Relaxed structures from a DFT study of Cd on W's site in WSe2 (P63/mmc)

They can include metastable forms and reference structures, such as a clean host or a free molecule. Learned potentials proposed many of the starting structures, and made any amorphous part.

A periodic cell (CdSe76W37, charge +1, atomic moments summing to 0.9 μB), relaxed in r2SCAN+rVV10 with forces of up to 0.14 eV/Å left:
114
Lattice="-11.5501 -8.5737 0 -13.2001 5.7158 0 -6.6001 0 -13.1509" pbc="T T T"
Se -16.328 -7.734 -11.577
Se -18.162 -4.527 -11.583
Se -16.494 -1.818 -11.552
Se -8.397 0.861 -11.554
Se -24.723 -4.777 -11.535
Se -21.414 -4.784 -11.499
Se -14.911 -4.797 -11.491
Se -9.964 -1.957 -11.54
Se -26.323 -1.942 -11.546
Se -23.082 -1.917 -11.531
Se -13.227 -1.937 -11.533
Se -19.821 -1.815 -11.546
Se -24.781 0.93 -11.535
Se -11.618 0.92 -11.546
Se -21.474 0.971 -11.533
Se -18.168 0.984 -11.532
Se -14.852 0.952 -11.534
Se -19.808 3.829 -11.509
Se -16.449 3.764 -11.546
W -14.752 -6.767 -9.864
Cd -18.103 -6.619 -9.857
W -26.365 -3.836 -9.862
W -23.085 -3.823 -9.861
W -13.225 -3.836 -9.862
W -19.817 -3.67 -9.862
W -16.526 -3.663 -9.861
W -24.726 -0.966 -9.861
W -11.593 -0.977 -9.862
W -8.342 -1.025 -9.861
W -21.464 -0.922 -9.861
W -18.153 -0.909 -9.862
W -14.849 -0.943 -9.862
W -9.999 1.83 -9.859
W -23.141 1.878 -9.861
W -19.823 1.917 -9.861
W -16.496 1.896 -9.862
W -13.214 1.901 -9.862
W -18.071 4.673 -9.86
Se -21.414 -4.783 -8.223
Se -14.911 -4.798 -8.234
Se -11.582 -4.785 -8.188
Se -9.965 -1.957 -8.183
Se -26.326 -1.941 -8.178
Se -23.083 -1.917 -8.191
Se -13.228 -1.938 -8.191
Se -19.82 -1.816 -8.177
Se -16.492 -1.816 -8.171
Se -11.621 0.919 -8.177
Se -8.402 0.861 -8.164
Se -21.474 0.972 -8.188
Se -18.167 0.983 -8.191
Se -14.852 0.952 -8.191
Se -19.808 3.829 -8.212
Se -16.447 3.762 -8.178
Se -13.173 3.797 -8.188
Se -16.328 -7.737 -8.146
Se -18.16 -4.526 -8.138
Se -18.148 -6.668 -4.959
Se -19.802 -3.807 -4.951
Se -16.496 -3.808 -4.952
Se -8.249 -0.955 -4.952
Se -9.901 1.907 -4.953
Se -14.844 -6.669 -4.949
Se -11.548 -6.668 -4.941
Se -23.098 -3.808 -4.947
Se -13.199 -3.813 -4.948
Se -9.901 -3.811 -4.947
Se -21.451 -0.952 -4.946
Se -18.149 -0.951 -4.948
Se -14.848 -0.951 -4.949
Se -11.549 -0.952 -4.949
Se -4.948 -0.956 -4.949
Se -19.8 1.907 -4.949
Se -16.5 1.906 -4.948
Se -13.2 1.907 -4.949
Se -14.849 4.766 -4.946
W -13.199 -7.62 -3.28
W -21.449 -4.763 -3.286
W -18.148 -4.762 -3.292
W -14.849 -4.763 -3.286
W -11.55 -4.762 -3.28
W -8.249 -4.762 -3.285
W -23.098 -1.905 -3.28
W -19.799 -1.904 -3.286
W -16.498 -1.905 -3.287
W -13.2 -1.905 -3.287
W -9.899 -1.904 -3.287
W -6.6 -1.906 -3.285
W -18.15 0.954 -3.285
W -14.849 0.954 -3.286
W -11.549 0.954 -3.287
W -8.249 0.953 -3.293
W -4.948 0.953 -3.291
W -16.499 3.811 -3.285
W -13.199 3.811 -3.286
Se -14.853 -6.668 -1.622
Se -11.548 -6.667 -1.613
Se -23.098 -3.814 -1.621
Se -19.797 -3.811 -1.626
Se -16.499 -3.812 -1.625
Se -13.202 -3.808 -1.621
Se -9.897 -3.807 -1.621
Se -6.601 -3.811 -1.622
Se -21.446 -0.951 -1.62
Se -18.148 -0.953 -1.624
Se -14.849 -0.952 -1.624
Se -11.549 -0.951 -1.625
Se -4.949 -0.95 -1.624
Se -8.249 -0.949 -1.626
Se -16.499 1.905 -1.623
Se -13.199 1.907 -1.623
Se -9.897 1.904 -1.626
Se -6.599 1.906 -1.631
Se -14.849 4.762 -1.62

A periodic cell (CdSe76W37, charge -4), relaxed in r2SCAN+rVV10:
114
Lattice="-11.5501 -8.5737 0 -13.2001 5.7158 0 -6.6001 0 -13.1509" pbc="T T T"
Se -16.346 -7.714 -11.566
Se -18.155 -4.566 -11.578
Se -26.334 -1.936 -11.551
Se -19.806 -1.826 -11.55
Se -16.497 -1.838 -11.557
Se -11.603 0.922 -11.552
Se -8.393 0.867 -11.563
Se -16.439 3.777 -11.554
Se -24.717 -4.775 -11.527
Se -21.418 -4.774 -11.5
Se -14.882 -4.785 -11.493
Se -23.071 -1.906 -11.526
Se -13.224 -1.926 -11.529
Se -9.959 -1.941 -11.55
Se -24.769 0.934 -11.526
Se -21.462 0.983 -11.528
Se -18.151 0.987 -11.524
Se -14.845 0.952 -11.532
Se -19.8 3.844 -11.498
W -14.722 -6.716 -9.861
Cd -18.129 -6.638 -9.863
W -26.366 -3.828 -9.862
W -23.074 -3.815 -9.864
W -13.215 -3.826 -9.861
W -19.833 -3.673 -9.864
W -16.473 -3.671 -9.862
W -24.727 -0.978 -9.862
W -11.583 -0.97 -9.863
W -8.346 -1.044 -9.863
W -21.437 -0.91 -9.863
W -18.144 -0.916 -9.863
W -14.865 -0.938 -9.863
W -23.139 1.904 -9.862
W -19.807 1.932 -9.863
W -16.471 1.912 -9.863
W -13.203 1.884 -9.863
W -10.022 1.871 -9.864
W -18.048 4.669 -9.863
Se -16.345 -7.715 -8.158
Se -21.418 -4.774 -8.228
Se -14.882 -4.784 -8.23
Se -11.568 -4.782 -8.198
Se -18.154 -4.567 -8.151
Se -26.333 -1.937 -8.174
Se -23.071 -1.906 -8.2
Se -13.225 -1.925 -8.197
Se -9.959 -1.94 -8.176
Se -19.805 -1.827 -8.176
Se -16.498 -1.838 -8.168
Se -11.601 0.924 -8.174
Se -8.394 0.868 -8.161
Se -21.461 0.983 -8.198
Se -18.152 0.987 -8.202
Se -14.845 0.952 -8.194
Se -19.8 3.844 -8.228
Se -16.439 3.777 -8.171
Se -13.166 3.799 -8.199
Se -18.148 -6.668 -4.966
Se -14.847 -6.669 -4.958
Se -23.101 -3.807 -4.951
Se -19.804 -3.81 -4.959
Se -16.498 -3.811 -4.962
Se -13.198 -3.812 -4.953
Se -18.152 -0.953 -4.954
Se -14.847 -0.952 -4.952
Se -11.55 -0.955 -4.956
Se -8.25 -0.954 -4.962
Se -4.948 -0.952 -4.961
Se -19.801 1.905 -4.954
Se -16.5 1.907 -4.953
Se -13.199 1.909 -4.954
Se -9.898 1.908 -4.962
Se -14.849 4.767 -4.952
Se -11.549 -6.668 -4.944
Se -9.902 -3.813 -4.948
Se -21.453 -0.953 -4.95
W -13.202 -7.62 -3.28
W -21.452 -4.761 -3.285
W -18.149 -4.76 -3.297
W -14.851 -4.763 -3.288
W -11.55 -4.762 -3.279
W -8.25 -4.765 -3.286
W -23.098 -1.905 -3.278
W -19.803 -1.906 -3.286
W -16.5 -1.909 -3.291
W -13.198 -1.908 -3.285
W -9.898 -1.905 -3.288
W -6.598 -1.903 -3.288
W -18.15 0.955 -3.287
W -14.848 0.956 -3.287
W -11.549 0.953 -3.292
W -8.248 0.95 -3.298
W -4.947 0.953 -3.294
W -16.5 3.813 -3.288
W -13.199 3.812 -3.286
Se -14.853 -6.668 -1.617
Se -11.55 -6.668 -1.609
Se -23.1 -3.811 -1.612
Se -19.798 -3.813 -1.623
Se -16.501 -3.812 -1.621
Se -13.202 -3.811 -1.614
Se -9.898 -3.809 -1.615
Se -6.6 -3.809 -1.62
Se -21.448 -0.953 -1.611
Se -18.148 -0.953 -1.624
Se -14.851 -0.952 -1.624
Se -11.548 -0.951 -1.621
Se -8.248 -0.95 -1.626
Se -4.949 -0.95 -1.621
Se -16.499 1.907 -1.622
Se -13.197 1.906 -1.619
Se -9.897 1.902 -1.628
Se -6.6 1.907 -1.632
Se -14.851 4.764 -1.614

A periodic cell (CdSe76W37, charge -3, atomic moments summing to 0.8 μB), relaxed in r2SCAN+rVV10 with forces of up to 0.12 eV/Å left:
114
Lattice="-11.5501 -8.5737 0 -13.2001 5.7158 0 -6.6001 0 -13.1509" pbc="T T T"
Se -16.35 -7.708 -11.569
Se -18.168 -4.541 -11.568
Se -8.414 0.874 -11.551
Se -24.726 -4.757 -11.525
Se -21.423 -4.765 -11.494
Se -14.893 -4.767 -11.498
Se -26.348 -1.918 -11.54
Se -23.084 -1.893 -11.527
Se -13.239 -1.912 -11.524
Se -9.977 -1.934 -11.546
Se -19.822 -1.801 -11.544
Se -16.508 -1.818 -11.545
Se -24.782 0.946 -11.526
Se -11.623 0.937 -11.545
Se -21.475 1 -11.526
Se -18.167 1.008 -11.525
Se -14.86 0.97 -11.531
Se -16.45 3.79 -11.549
Se -19.815 3.863 -11.495
W -14.749 -6.694 -9.859
Cd -18.123 -6.622 -9.856
W -26.375 -3.818 -9.86
W -23.085 -3.797 -9.86
W -13.231 -3.816 -9.86
W -19.828 -3.652 -9.86
W -16.49 -3.668 -9.859
W -24.734 -0.961 -9.86
W -11.598 -0.959 -9.86
W -8.366 -1.022 -9.859
W -21.459 -0.894 -9.86
W -18.162 -0.888 -9.86
W -14.872 -0.917 -9.859
W -23.153 1.913 -9.86
W -19.821 1.947 -9.859
W -16.488 1.925 -9.859
W -13.222 1.906 -9.859
W -10.026 1.87 -9.859
W -18.06 4.692 -9.859
Se -21.423 -4.765 -8.226
Se -14.893 -4.767 -8.22
Se -11.582 -4.77 -8.193
Se -26.347 -1.919 -8.179
Se -23.084 -1.893 -8.193
Se -13.239 -1.912 -8.195
Se -9.978 -1.935 -8.172
Se -19.822 -1.801 -8.175
Se -16.509 -1.817 -8.174
Se -11.623 0.937 -8.174
Se -8.417 0.873 -8.165
Se -21.476 1 -8.193
Se -18.167 1.007 -8.194
Se -14.86 0.97 -8.188
Se -16.45 3.789 -8.17
Se -13.176 3.817 -8.194
Se -19.815 3.863 -8.223
Se -16.348 -7.709 -8.147
Se -18.168 -4.539 -8.149
Se -18.148 -6.668 -4.964
Se -14.845 -6.668 -4.954
Se -19.803 -3.809 -4.956
Se -16.497 -3.81 -4.957
Se -18.151 -0.953 -4.953
Se -11.549 -0.954 -4.952
Se -8.25 -0.955 -4.958
Se -4.948 -0.953 -4.956
Se -19.801 1.905 -4.953
Se -16.5 1.906 -4.95
Se -13.2 1.908 -4.95
Se -9.901 1.907 -4.958
Se -11.548 -6.668 -4.941
Se -23.1 -3.807 -4.949
Se -13.197 -3.813 -4.949
Se -9.902 -3.813 -4.947
Se -21.453 -0.953 -4.947
Se -14.847 -0.953 -4.95
Se -14.849 4.767 -4.949
W -13.201 -7.62 -3.278
W -21.451 -4.762 -3.284
W -18.149 -4.761 -3.294
W -14.849 -4.763 -3.285
W -11.55 -4.762 -3.276
W -8.249 -4.763 -3.284
W -23.099 -1.906 -3.276
W -19.801 -1.905 -3.285
W -16.499 -1.907 -3.287
W -13.198 -1.907 -3.283
W -9.898 -1.905 -3.286
W -6.599 -1.905 -3.287
W -18.15 0.953 -3.286
W -14.849 0.953 -3.285
W -11.549 0.953 -3.287
W -8.25 0.953 -3.295
W -4.947 0.953 -3.292
W -16.499 3.812 -3.285
W -13.199 3.812 -3.284
Se -14.853 -6.668 -1.616
Se -11.55 -6.669 -1.606
Se -23.099 -3.813 -1.613
Se -19.798 -3.812 -1.621
Se -16.501 -3.812 -1.621
Se -13.202 -3.81 -1.613
Se -9.897 -3.808 -1.614
Se -6.599 -3.809 -1.618
Se -21.447 -0.952 -1.613
Se -18.149 -0.954 -1.621
Se -14.851 -0.953 -1.621
Se -11.548 -0.952 -1.619
Se -8.247 -0.949 -1.624
Se -4.95 -0.95 -1.621
Se -16.5 1.906 -1.62
Se -13.198 1.906 -1.618
Se -9.897 1.903 -1.624
Se -6.6 1.906 -1.629
Se -14.851 4.763 -1.614

A periodic cell (CdSe36W17, charge +2), relaxed in HSE06:
54
Lattice="9.9001 0 0 4.95 8.5737 0 0 0 13.1509" pbc="T T T"
Se 1.834 0.819 1.563
Se 5.02 0.948 1.612
Se 8.211 0.885 1.617
Se 9.845 4.029 1.576
Se 4.974 6.664 1.634
Se 8.286 6.714 1.551
Se 11.531 6.672 1.592
Se 3.257 3.787 1.671
Se 6.62 3.794 1.667
W 13.155 7.582 3.238
W 3.362 1.817 3.267
W 6.553 1.877 3.34
Cd 10.024 1.987 3.287
W 4.949 4.757 3.287
W 8.208 4.919 3.282
W 11.508 4.867 3.302
W 6.707 7.503 3.295
W 9.915 7.633 3.287
Se 3.254 3.786 4.899
Se 6.617 3.83 4.94
Se 4.945 6.682 4.911
Se 1.793 0.798 4.992
Se 4.935 0.94 4.978
Se 8.174 0.939 4.962
Se 9.881 4.048 5.013
Se 8.304 6.684 5.023
Se 11.576 6.733 4.966
Se 3.313 1.909 8.218
Se 6.612 1.903 8.213
Se 9.91 1.908 8.215
Se 4.955 4.768 8.217
Se 8.26 4.768 8.216
Se 11.56 4.769 8.214
Se 6.608 7.622 8.219
Se 9.91 7.628 8.219
Se 13.213 7.628 8.216
W 1.667 0.966 9.864
W 4.971 0.965 9.864
W 8.264 0.961 9.862
W 3.312 3.819 9.863
W 6.616 3.821 9.856
W 9.919 3.822 9.86
W 4.965 6.68 9.868
W 8.263 6.677 9.862
W 11.569 6.683 9.861
Se 3.31 1.909 11.512
Se 6.614 1.913 11.508
Se 9.908 1.913 11.51
Se 4.957 4.765 11.508
Se 8.256 4.768 11.505
Se 11.56 4.771 11.507
Se 6.61 7.626 11.507
Se 9.91 7.625 11.506
Se 13.205 7.632 11.513

A periodic cell (CdSe36W17, charge +1, net moment 1 μB), relaxed in HSE06:
54
Lattice="9.9001 0 0 4.95 8.5737 0 0 0 13.1509" pbc="T T T"
Se 8.288 6.708 1.536
Se 1.83 0.801 1.586
Se 4.997 0.933 1.588
Se 9.847 4.051 1.585
Se 4.955 6.658 1.64
Se 11.533 6.703 1.584
Se 8.213 0.91 1.662
Se 3.239 3.782 1.68
Se 6.608 3.803 1.658
W 3.384 1.803 3.278
W 6.525 1.892 3.31
Cd 10.037 1.999 3.296
W 4.942 4.755 3.289
W 8.175 4.939 3.287
W 11.502 4.897 3.292
W 6.7 7.466 3.291
W 9.904 7.631 3.288
W 13.158 7.551 3.276
Se 8.187 0.925 4.928
Se 3.238 3.776 4.892
Se 6.605 3.818 4.935
Se 4.946 6.665 4.928
Se 1.812 0.79 4.985
Se 4.955 0.927 4.995
Se 9.861 4.058 5
Se 8.295 6.694 5.041
Se 11.548 6.72 4.988
Se 3.31 1.911 8.213
Se 6.612 1.909 8.211
Se 9.912 1.912 8.21
Se 4.955 4.767 8.211
Se 8.257 4.769 8.214
Se 11.561 4.77 8.211
Se 6.607 7.624 8.215
Se 9.912 7.629 8.216
Se 13.211 7.628 8.212
W 1.665 0.964 9.862
W 4.967 0.966 9.861
W 8.268 0.964 9.861
W 3.314 3.82 9.862
W 6.612 3.821 9.86
W 9.916 3.822 9.86
W 4.963 6.677 9.863
W 8.265 6.679 9.861
W 11.569 6.679 9.862
Se 3.311 1.91 11.512
Se 6.612 1.911 11.51
Se 9.911 1.913 11.512
Se 4.957 4.766 11.512
Se 8.257 4.768 11.508
Se 11.56 4.769 11.511
Se 6.608 7.624 11.508
Se 9.913 7.627 11.507
Se 13.21 7.629 11.512

A periodic cell (CdSe36W17), relaxed in HSE06:
54
Lattice="9.9001 0 0 4.95 8.5737 0 0 0 13.1509" pbc="T T T"
Se 8.295 6.697 1.538
Se 1.831 0.8 1.576
Se 4.986 0.941 1.604
Se 8.198 0.917 1.625
Se 9.862 4.053 1.578
Se 4.953 6.668 1.648
Se 11.556 6.712 1.602
Se 3.243 3.779 1.685
Se 6.611 3.809 1.653
W 3.378 1.799 3.288
W 6.548 1.888 3.287
Cd 10.052 2.002 3.286
W 4.945 4.756 3.287
W 8.18 4.937 3.289
W 11.499 4.89 3.287
W 6.707 7.471 3.285
W 9.907 7.628 3.287
W 13.166 7.573 3.287
Se 8.2 0.917 4.947
Se 3.243 3.779 4.89
Se 6.61 3.808 4.922
Se 4.954 6.669 4.925
Se 1.829 0.801 4.994
Se 4.988 0.94 4.971
Se 9.862 4.055 5.001
Se 8.294 6.699 5.036
Se 11.557 6.711 4.972
Se 3.31 1.91 8.212
Se 6.61 1.91 8.212
Se 9.911 1.911 8.211
Se 4.956 4.766 8.212
Se 8.257 4.768 8.214
Se 11.56 4.769 8.211
Se 6.607 7.625 8.216
Se 9.911 7.629 8.216
Se 13.21 7.628 8.211
W 1.666 0.963 9.864
W 4.966 0.966 9.863
W 8.267 0.964 9.863
W 3.313 3.819 9.863
W 6.612 3.82 9.863
W 9.915 3.822 9.861
W 4.963 6.676 9.862
W 8.264 6.678 9.862
W 11.569 6.678 9.862
Se 3.31 1.91 11.514
Se 6.611 1.91 11.514
Se 9.911 1.912 11.514
Se 4.956 4.766 11.513
Se 8.257 4.767 11.509
Se 11.56 4.769 11.512
Se 6.607 7.624 11.511
Se 9.913 7.626 11.509
Se 13.21 7.627 11.513

A periodic cell (CdSe36W17, charge -1, net moment 1 μB), relaxed in HSE06:
54
Lattice="9.9001 0 0 4.95 8.5737 0 0 0 13.1509" pbc="T T T"
Se 1.793 0.823 1.574
Se 4.948 0.938 1.607
Se 8.147 0.891 1.623
Se 9.862 4.007 1.577
Se 8.278 6.689 1.559
Se 11.53 6.685 1.599
Se 3.266 3.796 1.669
Se 6.609 3.8 1.66
Se 4.943 6.683 1.654
W 3.361 1.846 3.285
W 6.516 1.871 3.289
Cd 9.984 1.964 3.299
W 4.943 4.766 3.287
W 8.209 4.911 3.287
W 11.524 4.862 3.285
W 6.694 7.511 3.284
W 9.884 7.613 3.286
W 13.126 7.558 3.289
Se 3.264 3.795 4.902
Se 6.609 3.802 4.915
Se 4.946 6.683 4.92
Se 1.795 0.82 4.996
Se 4.944 0.936 4.966
Se 8.136 0.884 4.966
Se 9.861 4.012 5.001
Se 8.277 6.69 5.012
Se 11.528 6.681 4.974
Se 3.298 1.905 8.206
Se 6.598 1.904 8.205
Se 9.899 1.904 8.203
Se 4.947 4.761 8.205
Se 8.246 4.762 8.206
Se 11.548 4.762 8.204
Se 6.596 7.62 8.208
Se 9.899 7.623 8.21
Se 13.198 7.622 8.204
W 1.654 0.956 9.858
W 4.953 0.96 9.859
W 8.253 0.956 9.857
W 3.301 3.813 9.858
W 6.602 3.813 9.858
W 9.903 3.815 9.857
W 4.951 6.671 9.858
W 8.25 6.67 9.858
W 11.556 6.67 9.857
Se 3.297 1.904 11.512
Se 6.6 1.903 11.511
Se 9.899 1.905 11.511
Se 4.947 4.761 11.51
Se 8.247 4.76 11.508
Se 11.548 4.762 11.51
Se 6.597 7.619 11.509
Se 9.901 7.62 11.506
Se 13.198 7.621 11.51

A periodic cell (CdSe36W17, charge -2, net moment 2 μB), relaxed in HSE06 with forces of up to 0.13 eV/Å left:
54
Lattice="9.9001 0 0 4.95 8.5737 0 0 0 13.1509" pbc="T T T"
Se 1.793 0.844 1.573
Se 4.964 0.932 1.574
Se 8.151 0.894 1.607
Se 9.881 4.005 1.568
Se 8.277 6.69 1.581
Se 11.539 6.702 1.579
Se 3.258 3.786 1.675
Se 6.611 3.809 1.652
Se 4.952 6.672 1.651
W 3.399 1.827 3.286
W 6.501 1.875 3.282
Cd 9.967 1.959 3.286
W 4.942 4.757 3.284
W 8.222 4.881 3.284
W 11.531 4.891 3.283
W 6.677 7.535 3.284
W 13.133 7.546 3.286
W 9.908 7.631 3.284
Se 3.257 3.789 4.894
Se 6.612 3.808 4.913
Se 4.952 6.671 4.921
Se 1.794 0.844 4.995
Se 4.968 0.931 4.994
Se 8.152 0.891 4.963
Se 9.88 4.005 5.001
Se 8.277 6.69 4.987
Se 11.537 6.698 4.99
Se 3.299 1.903 8.204
Se 6.6 1.902 8.204
Se 9.899 1.905 8.205
Se 4.947 4.762 8.204
Se 8.248 4.761 8.204
Se 11.548 4.761 8.202
Se 6.596 7.62 8.205
Se 9.898 7.623 8.209
Se 13.199 7.624 8.2
W 1.655 0.954 9.859
W 4.953 0.96 9.861
W 8.253 0.955 9.86
W 3.301 3.812 9.86
W 6.602 3.811 9.86
W 9.902 3.817 9.86
W 4.951 6.671 9.86
W 8.249 6.67 9.86
W 11.557 6.67 9.858
Se 3.297 1.903 11.518
Se 6.602 1.901 11.519
Se 9.899 1.905 11.514
Se 4.948 4.761 11.515
Se 8.247 4.76 11.514
Se 11.549 4.762 11.514
Se 6.597 7.62 11.516
Se 9.901 7.618 11.51
Se 13.198 7.622 11.516

A periodic cell (CdSe36W17, charge -3, net moment 1 μB), relaxed in HSE06:
54
Lattice="9.9001 0 0 4.95 8.5737 0 0 0 13.1509" pbc="T T T"
Se 1.788 0.846 1.576
Se 4.95 0.937 1.603
Se 8.138 0.887 1.621
Se 6.594 3.816 1.649
Se 9.871 3.975 1.57
Se 8.276 6.673 1.584
Se 11.526 6.675 1.583
Se 3.275 3.807 1.663
Se 4.946 6.697 1.669
W 3.377 1.874 3.288
W 6.499 1.897 3.286
Cd 9.973 1.953 3.294
W 4.941 4.769 3.288
W 8.21 4.865 3.285
W 11.543 4.863 3.286
W 6.708 7.546 3.289
W 13.092 7.545 3.291
W 9.895 7.599 3.287
Se 3.273 3.807 4.912
Se 6.597 3.816 4.922
Se 4.948 6.694 4.912
Se 1.794 0.841 5.005
Se 4.952 0.935 4.972
Se 8.135 0.882 4.961
Se 9.871 3.974 5.003
Se 8.278 6.67 4.989
Se 11.523 6.669 4.993
Se 3.298 1.905 8.2
Se 6.6 1.903 8.2
Se 9.9 1.906 8.201
Se 4.948 4.763 8.2
Se 8.247 4.761 8.2
Se 11.548 4.761 8.198
Se 6.597 7.619 8.201
Se 9.899 7.623 8.206
Se 13.198 7.624 8.197
W 1.656 0.953 9.856
W 4.953 0.963 9.859
W 8.252 0.956 9.857
W 3.3 3.813 9.857
W 6.603 3.811 9.857
W 9.902 3.819 9.858
W 4.951 6.673 9.857
W 8.248 6.669 9.857
W 11.558 6.668 9.856
Se 3.297 1.904 11.516
Se 6.602 1.902 11.517
Se 9.9 1.904 11.512
Se 4.948 4.762 11.514
Se 8.246 4.761 11.514
Se 11.548 4.762 11.515
Se 6.598 7.62 11.514
Se 9.9 7.619 11.508
Se 13.198 7.623 11.514

A periodic cell (CdSe36W17, charge -4), relaxed in HSE06:
54
Lattice="9.9001 0 0 4.95 8.5737 0 0 0 13.1509" pbc="T T T"
Se 1.777 0.863 1.586
Se 4.965 0.935 1.566
Se 8.14 0.89 1.592
Se 6.606 3.816 1.647
Se 9.888 3.99 1.572
Se 8.27 6.691 1.601
Se 11.545 6.705 1.576
Se 3.268 3.792 1.669
Se 4.957 6.668 1.655
W 3.412 1.836 3.286
W 6.484 1.881 3.28
Cd 9.939 1.944 3.284
W 4.944 4.757 3.285
W 8.234 4.865 3.279
W 11.543 4.893 3.282
W 13.132 7.532 3.29
W 6.669 7.551 3.29
W 9.913 7.635 3.285
Se 3.266 3.795 4.9
Se 6.611 3.814 4.911
Se 4.956 6.661 4.927
Se 1.785 0.858 4.994
Se 4.972 0.935 5.001
Se 8.142 0.884 4.978
Se 9.888 3.98 4.988
Se 8.274 6.686 4.969
Se 11.541 6.697 4.995
Se 3.299 1.903 8.199
Se 6.603 1.899 8.198
Se 9.901 1.908 8.204
Se 4.951 4.762 8.197
Se 8.245 4.761 8.201
Se 11.55 4.761 8.199
Se 6.595 7.616 8.199
Se 9.9 7.622 8.206
Se 13.198 7.625 8.194
W 1.659 0.949 9.857
W 4.953 0.963 9.86
W 8.252 0.955 9.859
W 3.304 3.813 9.859
W 6.601 3.807 9.859
W 9.902 3.823 9.861
W 4.948 6.673 9.859
W 8.246 6.669 9.86
W 11.56 6.668 9.858
Se 3.297 1.904 11.521
Se 6.603 1.9 11.526
Se 9.902 1.906 11.514
Se 4.951 4.763 11.521
Se 8.242 4.762 11.518
Se 11.551 4.763 11.519
Se 6.596 7.62 11.519
Se 9.902 7.621 11.513
Se 13.197 7.626 11.52

A periodic cell (CdSe36W17, charge -2), relaxed in HSE06 with forces of up to 0.10 eV/Å left:
54
Lattice="9.9001 0 0 4.95 8.5737 0 0 0 13.1509" pbc="T T T"
Se 1.79 0.84 1.585
Se 4.933 0.948 1.625
Se 8.108 0.862 1.602
Se 3.307 3.825 1.646
Se 6.622 3.813 1.65
Se 9.88 3.975 1.591
Se 8.29 6.681 1.564
Se 11.526 6.658 1.589
Se 4.957 6.71 1.662
W 3.349 1.917 3.283
W 6.515 1.895 3.284
Cd 9.932 1.927 3.287
W 4.967 4.781 3.284
W 11.574 4.839 3.284
W 8.234 4.897 3.284
W 6.731 7.537 3.283
W 13.101 7.543 3.283
W 9.889 7.589 3.283
Se 4.932 0.946 4.942
Se 3.306 3.825 4.92
Se 6.622 3.812 4.918
Se 4.957 6.71 4.907
Se 1.791 0.838 4.981
Se 8.106 0.86 4.967
Se 9.881 3.978 4.98
Se 8.29 6.681 5.003
Se 11.527 6.658 4.977
Se 3.299 1.905 8.206
Se 6.599 1.903 8.205
Se 9.899 1.904 8.205
Se 4.949 4.763 8.207
Se 8.249 4.762 8.206
Se 11.548 4.761 8.204
Se 6.598 7.621 8.207
Se 9.899 7.624 8.21
Se 13.198 7.621 8.205
W 1.656 0.955 9.86
W 4.953 0.962 9.861
W 8.252 0.955 9.86
W 3.302 3.813 9.86
W 6.604 3.812 9.86
W 9.904 3.816 9.859
W 4.953 6.673 9.86
W 8.251 6.67 9.86
W 11.557 6.669 9.859
Se 3.298 1.905 11.517
Se 6.6 1.903 11.516
Se 9.899 1.905 11.514
Se 4.949 4.762 11.514
Se 8.248 4.761 11.513
Se 11.549 4.761 11.514
Se 6.599 7.62 11.514
Se 9.901 7.62 11.51
Se 13.198 7.621 11.514

A periodic cell (CdSe36W17, net moment 2 μB), relaxed in HSE06:
54
Lattice="9.9001 0 0 4.95 8.5737 0 0 0 13.1509" pbc="T T T"
Se 1.802 0.823 1.584
Se 4.954 0.929 1.586
Se 9.864 4.011 1.583
Se 4.956 6.678 1.641
Se 8.287 6.694 1.552
Se 11.518 6.682 1.578
Se 8.153 0.884 1.652
Se 3.276 3.803 1.664
Se 6.616 3.806 1.653
W 3.377 1.857 3.281
W 6.506 1.888 3.291
Cd 9.995 1.973 3.286
W 4.955 4.77 3.284
W 8.207 4.918 3.286
W 11.54 4.869 3.286
W 6.705 7.498 3.284
W 13.133 7.533 3.276
W 9.89 7.617 3.284
Se 8.148 0.892 4.92
Se 3.276 3.8 4.904
Se 6.614 3.811 4.922
Se 4.953 6.682 4.921
Se 1.797 0.82 4.979
Se 4.941 0.926 4.984
Se 9.87 4.017 4.991
Se 8.288 6.692 5.017
Se 11.528 6.692 4.988
Se 3.297 1.905 8.209
Se 6.598 1.903 8.209
Se 9.899 1.904 8.206
Se 4.946 4.761 8.207
Se 8.246 4.761 8.21
Se 11.548 4.761 8.208
Se 6.596 7.618 8.211
Se 9.899 7.622 8.213
Se 13.198 7.62 8.209
W 1.652 0.956 9.86
W 4.952 0.959 9.86
W 8.255 0.957 9.86
W 3.302 3.813 9.86
W 6.601 3.813 9.859
W 9.903 3.813 9.859
W 4.952 6.669 9.86
W 8.251 6.67 9.859
W 11.555 6.67 9.859
Se 3.297 1.904 11.511
Se 6.599 1.903 11.51
Se 9.898 1.904 11.513
Se 4.947 4.76 11.512
Se 8.246 4.76 11.508
Se 11.548 4.761 11.51
Se 6.596 7.618 11.509
Se 9.9 7.619 11.506
Se 13.198 7.62 11.51

A periodic cell (CdSe36W17, charge -1, net moment 3 μB), relaxed in HSE06:
54
Lattice="9.9001 0 0 4.95 8.5737 0 0 0 13.1509" pbc="T T T"
Se 1.791 0.849 1.56
Se 4.974 0.941 1.605
Se 8.155 0.886 1.588
Se 9.876 3.988 1.569
Se 8.271 6.687 1.597
Se 11.538 6.685 1.602
Se 3.271 3.799 1.662
Se 6.613 3.803 1.66
Se 4.953 6.673 1.65
W 3.363 1.845 3.276
W 6.532 1.87 3.296
Cd 9.955 1.949 3.285
W 4.941 4.756 3.284
W 8.244 4.855 3.287
W 11.529 4.852 3.289
W 6.671 7.568 3.283
W 9.905 7.627 3.284
W 13.137 7.576 3.276
Se 3.272 3.793 4.904
Se 6.609 3.811 4.919
Se 4.949 6.679 4.911
Se 1.778 0.847 4.996
Se 4.951 0.938 4.965
Se 8.145 0.897 4.985
Se 9.884 3.997 5.011
Se 8.272 6.685 4.971
Se 11.549 6.699 4.965
Se 3.298 1.904 8.209
Se 6.599 1.903 8.207
Se 9.899 1.904 8.207
Se 4.946 4.762 8.207
Se 8.247 4.762 8.208
Se 11.549 4.762 8.207
Se 6.596 7.619 8.209
Se 9.898 7.621 8.211
Se 13.2 7.621 8.208
W 1.654 0.956 9.86
W 4.954 0.959 9.86
W 8.254 0.957 9.859
W 3.303 3.813 9.86
W 6.602 3.813 9.858
W 9.904 3.816 9.859
W 4.953 6.671 9.86
W 8.251 6.671 9.859
W 11.556 6.671 9.859
Se 3.298 1.903 11.512
Se 6.6 1.904 11.511
Se 9.899 1.905 11.512
Se 4.948 4.76 11.512
Se 8.247 4.761 11.51
Se 11.549 4.762 11.51
Se 6.598 7.619 11.511
Se 9.899 7.619 11.508
Se 13.198 7.621 11.512
